Computed values

1T-hafnium disulfide (space group P-3m1, No. 164); PBE+D3(BJ); shear modulus (Hill average): 28.34 GPa; Young's modulus (Hill average): 68.50 GPa; elastic constant C11: 144.1 GPa; elastic constant C12: 26.01 GPa; elastic constant C13: 8.02 GPa
CoHg3O4 (space group Cm, No. 8); DFT-LDA; theoretical band gap: 0.00 eV
tantalum trialuminide (TaAl3) (space group I4/mmm, No. 139), on the lattice of VAl3; r²SCAN; bulk modulus: 195 GPa
CsCl-type CuZr, +1.5% biaxial strain in the (111) plane; GGA-PBE; volume: 17.8 Å³/atom
trigonal tellurium (space group P3_221, No. 154); GGA-PBEsol; lowest optical phonon at the zone centre (negative if imaginary): 80.23 cm⁻¹
ordered Mg0.375Zn0.625S0.5Se0.5 (space group Pm, No. 6), +0.75% uniaxial strain along [010]; HSE06@PBE; theoretical band gap: 2.95 eV
NaInBr4 (space group P3m1, No. 156); PBE+D3(BJ); volume: 27.6 Å³/atom [expt.: NaInBr4 (P212121): volume 32.80 Å³/atom (diffraction)]
Pt3Pd3GeSi2 (space group P-62m, No. 189), +1.2% biaxial strain in the (0001) plane; GGA-PBEsol; density of states within about 0.2 eV of the Fermi level: 0.185 states/eV per atom
alpha-cristobalite silica (space group P4_12_12, No. 92); PBE+D3(BJ)-ATM; lowest optical phonon at the zone centre (negative if imaginary): 57.36 cm⁻¹
Mn3Ni5 (space group Im-3m, No. 229); rSCAN (remark: doubtful: it includes the strain energy of another functional's geometry); formation energy: -0.19 eV/atom
Rb3FeO3 (space group C2/m, No. 12); r²SCAN; magnetic moment: 0.00 μB/atom
ordered ScIn0.5Ga0.5O3 (space group R3, No. 146); GGA-PBE; electron effective mass: 0.43 m_e
ordered Zr0.5Ti0.5Se2 (space group P-4m2, No. 115), at 1 GPa; PBE+D3(BJ); volume: 21.8 Å³/atom [expt.: Zr0.5Ti0.5Se2 (P2/m) at ambient pressure: volume 23.13 Å³/atom (diffraction)]
γ-Zn3P2O8 (space group P21/c), +1% uniaxial strain along [010]; HSE06@PBE; theoretical band gap: 5.67 eV
bcc vanadium; GGA-PBEsol (remark: doubtful); bulk modulus: 199 GPa [expt.: bulk modulus 157 GPa (adiabatic)]
ZrPtS2Se2, 2D form; r²SCAN (remark: doubtful); ionization potential: 5.92 eV
AuBNI (space group P3m1, No. 156); vdW-DF-cx; density of states within about 0.2 eV of the Fermi level: 0.264 states/eV per atom; mean Fermi velocity: 2.352 10⁵ m/s
HfSnS2Se2, 2D form, +3% uniaxial strain in its plane, at right angles to a shortest lattice vector; HSE; theoretical smallest direct gap: 1.069 eV
Ga2AlN2Sb (space group P3m1, No. 156); HSE; theoretical band gap: 0.00 eV
Li2IrOsO6 (space group R3); GGA-PBEsol; volume: 9.7 Å³/atom
CaCu3Os4O12 (space group Im-3, No. 204); MACE-MPA-0 (machine-learned potential) (remark: without LO-TO splitting); highest zone-center phonon: 549 cm-1
copper(II) fluoride (CuF2) (space group Pbca, No. 61), -1% uniaxial strain along [100]; r2SCAN+D3(BJ); magnetic moment: 0.00 μB/atom
NaLaHfZrO6 (space group I-4, No. 82); GGA-PBE; volume: 13.6 Å³/atom
Cd4HgZnS6 (space group Cm, No. 8), at 4 GPa; GGA-PBE; hole mass (harmonic mean over directions): 0.269 m_e
HfSiGe2 (space group P-4m2, No. 115); r²SCAN; density of states within about 0.2 eV of the Fermi level: 0.298 states/eV per atom; mean Fermi velocity: 3.297 10⁵ m/s
Be3ZnSe4 (space group R3m, No. 160); GGA-PBEsol; theoretical smallest direct gap: 2.752 eV
InScF6 (space group P-3m1, No. 164), on the lattice of YScF6; GGA-PBE (remark: doubtful); hole mass (harmonic mean over directions): 5.091 m_e
MnAu (space group Pm-3m, No. 221); GGA-PBEsol (remark: not the ground state); density: 13.16 g/cm³; mean distance to the nearest neighbour: 2.743 Å; lattice constant a: 3.167 Å; mean distance from the Mn site to its 8 nearest neighbours: 2.743 Å [expt.: a = 3.255 Å (β, CsCl type)]
magnesium plumbide (Mg2Pb) (space group P-3m1, No. 164); PET-MAD-S 1.6 (machine-learned potential); bulk modulus: 39 GPa [expt.: Mg2Pb (Fm-3m): bulk modulus 38.6 GPa]
Cd3SeTe2 (space group Cm, No. 8), -1% uniaxial strain along [001]; GGA-PBEsol; longest distance from Se to its first shell of neighbours: 2.673 Å; mean transverse strain: 0.407 %
Hf3Co4Ni2Si6 (space group F222, No. 22), +0.5% biaxial strain in the (001) plane; revTPSS; theoretical band gap: 0.00 eV
Ta5Nb (space group P2/m, No. 10), -1.2% uniaxial strain along [001]; GGA-PBEsol; longest distance from Ta to its first shell of neighbours: 3.307 Å; mean transverse strain: 0.417 %